DFT results

Re5MoHf3 [P-3m1] by DFT-r2SCAN → ΔEf -0.4 eV per atom
SnCuSc [P63mc] by DFT-r2SCAN → atomic volume 19 Å³/atom
anti-CdCl2-type cesium monoxide [R-3m] by r2SCAN+rVV10 → atomic volume 32 Å³/atom [experiment: volume = 33.10 Å³/atom (diffraction)]
Ti8ScCl18 [P1] by r2SCAN+U+rVV10 → largest site-resolved magnetic moment 1.70 Bohr magnetons, Js 0.00 T, ferromagnetic stabilization energy relative to the lowest competing magnetic order -32 meV per magnetic atom